Calculations on AlB2As3 (P-3m1) (at 4.5 GPa) with DFT (LDA) yield a DOS within ~0.4 eV of E_F of 0.338 states/eV per atom.
Calculations on TaNbC2 (P-6) (same cell size and shape as TaNbN2) with DFT-PBEsol yield a DOS within ~0.4 eV of E_F of 0.580 states/eV per atom.
Calculations on Pt2Pd2GeSi (Cm) (+2.4% axial strain in the [010] direction) with r2SCAN+SOC yield a DOS within ~0.4 eV of E_F of 0.340 states/eV per atom.
Calculations on B2 MnAu ((111) in-plane biaxial strain of -1.5%) with DFT-PBE yield a DOS within ~0.4 eV of E_F of 0.585 states/eV per atom, a maximum local spin moment of 3.757 Bohr magnetons, a strain energy per atom of 6.085 meV/atom and a direction-averaged in-plane stress σ_ip (positive for tension) of -3.956 GPa. In experiments on unstrained MnAu (CsCl type, tetragonally distorted at room temperature, P4/mmm), the ordered moment is 4.6 μB (for Mn, extrapolated to 0 K).
Calculations on Cu3Si4O12 (Im-3) with WC yield a DOS within ~0.4 eV of E_F of 0.334 states/eV per atom, a spin polarisation near the Fermi level of 34.92 % and a maximum local spin moment of 0.193 Bohr magnetons.
Calculations on MnGa4 (Im-3m) (+3.6% biaxial strain in the (001) plane, other dimensions held) with DFT-PBE yield a DOS within ~0.4 eV of E_F of 0.358 states/eV per atom, a maximum local spin moment of 1.518 Bohr magnetons, a strain energy per atom of 26.16 meV/atom and a direction-averaged in-plane stress σ_ip (positive for tension) of 6.130 GPa. Experimentally, MnGa4 (Im-3m) has an ordered moment of 0.8 μB (for Mn, at 1.5 K, by neutron powder diffraction, on a polycrystal).
With RPBE, we obtain for CoNi7Si3Ge (Pm) (+2.4% uniaxial strain along [001]) a DOS within ~0.4 eV of E_F of 0.457 states/eV per atom.
Calculations on Li2AgGe (R-3m) with DFT-r2SCAN yield a DOS within ~0.4 eV of E_F of 0.161 states/eV per atom.
With DFT-PBE, we obtain for LiFe6Ga4 (R-3m) (-1.5% biaxial strain in the (0001) plane) a DOS within ~0.4 eV of E_F of 0.531 states/eV per atom, a spin polarisation near the Fermi level of -34.22 % and a maximum local spin moment of 2.081 Bohr magnetons.
With DFT-r2SCAN, we obtain for Ca2RuO4 (Cmce) ((001) in-plane biaxial strain of +1%) a DOS within ~0.4 eV of E_F of 0.214 states/eV per atom, a spin polarisation near the Fermi level of -79.04 %, a maximum local spin moment of 1.452 Bohr magnetons, a strain energy per atom of 1.611 meV/atom and a direction-averaged in-plane stress σ_ip (positive for tension) of 2.200 GPa. In experiments on unstrained Ca2RuO4 (S-Pbca (insulating)), the ordered moment is 1.3 μB (for Ru, neutron powder diffraction).
Calculations on NbW (R-3m) with DFT-r2SCAN yield a DOS within ~0.4 eV of E_F of 0.668 states/eV per atom.
Calculations on Ge2InSbTe5 (P-3m1) (+2.4% biaxial strain in the (0001) plane) with rev-vdW-DF2 yield a DOS within ~0.4 eV of E_F of 0.264 states/eV per atom, a strain energy per atom of 7.456 meV/atom and a direction-averaged in-plane stress σ_ip (positive for tension) of 1.627 GPa.
Calculations on WMo (Cmmm) with WC yield a DOS within ~0.4 eV of E_F of 0.576 states/eV per atom.
Calculations on Lu2CoRu5B4 (Cmmm) ((010) in-plane biaxial strain of +2%) with DFT-PBE yield a DOS within ~0.4 eV of E_F of 0.672 states/eV per atom.
Calculations on simple cubic Sn (Pm-3m starting model) with WC (remark: doubtful) yield a DOS within ~0.4 eV of E_F of 0.603 states/eV per atom.
With AM05, we obtain for Al4HfZrC5 (R3m) ((0001) in-plane biaxial strain of -3%) a DOS within ~0.4 eV of E_F of 0.166 states/eV per atom.
With DFT-PBEsol, we obtain for Mn2FeCo3Ni6 (Pmm2) a DOS within ~0.4 eV of E_F of 1.122 states/eV per atom, a spin polarisation near the Fermi level of -17.78 % and a maximum local spin moment of 3.105 Bohr magnetons.
Calculations on Fe3Mn6GeSi2 (P-3m1) ((0001) in-plane biaxial strain of -0.75%) with DFT-PBEsol yield a DOS within ~0.4 eV of E_F of 0.979 states/eV per atom, a spin polarisation near the Fermi level of 11.00 %, a maximum local spin moment of 2.029 Bohr magnetons, a strain energy per atom of 2.177 meV/atom and a direction-averaged in-plane stress σ_ip (positive for tension) of -4.312 GPa.
With DFT-PBEsol, we obtain for V3CrO8 (Cmmm) ((001) in-plane biaxial strain of +1%) a DOS within ~0.4 eV of E_F of 0.464 states/eV per atom, a spin polarisation near the Fermi level of 60.69 %, a maximum local spin moment of 2.000 Bohr magnetons, a strain energy per atom of 2.402 meV/atom and a direction-averaged in-plane stress σ_ip (positive for tension) of 3.972 GPa.
With vdW-DF-cx, we obtain for NbWMo2S8 (Cm) (remark: doubtful) a DOS within ~0.4 eV of E_F of 0.241 states/eV per atom.
Calculations on Cu15Al4 (P4/mmm) ((001) in-plane biaxial strain of -1%) with DFT-PBE yield a DOS within ~0.4 eV of E_F of 0.314 states/eV per atom, a strain energy per atom of 1.178 meV/atom and a direction-averaged in-plane stress σ_ip (positive for tension) of -1.540 GPa.
Calculations on Ti3Mo5N8 (Pmm2) (+1.5% axial strain in the [001] direction) with DFT-PBE yield a DOS within ~0.4 eV of E_F of 0.336 states/eV per atom, a strain energy per atom of 3.228 meV/atom and a σ_uniaxial (tensile > 0) of 7.037 GPa.
With DFT-PBE, we obtain for RuCuCo (P3m1) a DOS within ~0.4 eV of E_F of 1.135 states/eV per atom and a maximum local spin moment of 1.342 Bohr magnetons.
With DFT (LDA), we obtain for Re3MoS5Se3 (Pm) a DOS within ~0.4 eV of E_F of 0.370 states/eV per atom.
Calculations on RuNi4Si10 (Immm) with DFT-PBE yield a DOS within ~0.4 eV of E_F of 0.222 states/eV per atom.
With WC, we obtain for V3Ti3Al2C4 (P3m1) (+2.25% shear strain between [0001] and [1-100]) a DOS within ~0.4 eV of E_F of 0.446 states/eV per atom.
With DFT-r2SCAN, we obtain for Hf2Ni2GeSi (Pmn21) (remark: doubtful: the average over energy may be far from the value at the Fermi level itself, and can even change the other way) a DOS within ~0.4 eV of E_F of 0.332 states/eV per atom.
Calculations on WMoP2I2 (Pmc21) (at 4 GPa) with r2SCAN+D3(BJ) yield a DOS within ~0.4 eV of E_F of 0.535 states/eV per atom.
Calculations on WMo3STe7 (Pm) ([010]–[001] shear strain: +6.75%) with DFT (LDA) yield a DOS within ~0.4 eV of E_F of 0.348 states/eV per atom.
Calculations on Hf2CrN3 (C2/c) with DFT-PBEsol yield a DOS within ~0.4 eV of E_F of 0.425 states/eV per atom, a spin polarisation near the Fermi level of 6.33 % and a maximum local spin moment of 2.185 Bohr magnetons.
With DFT-PBE, we obtain for Pt4CuAl10 (I4/mmm) (+2.4% uniaxial deformation along [110], cell otherwise fixed) a DOS within ~0.4 eV of E_F of 0.374 states/eV per atom, a strain energy per atom of 4.810 meV/atom and a σ_uniaxial (tensile > 0) of 3.663 GPa.
Calculations on Ge4TeS3Se4 (P3m1) with DFT-PBEsol yield a DOS within ~0.4 eV of E_F of 0.300 states/eV per atom.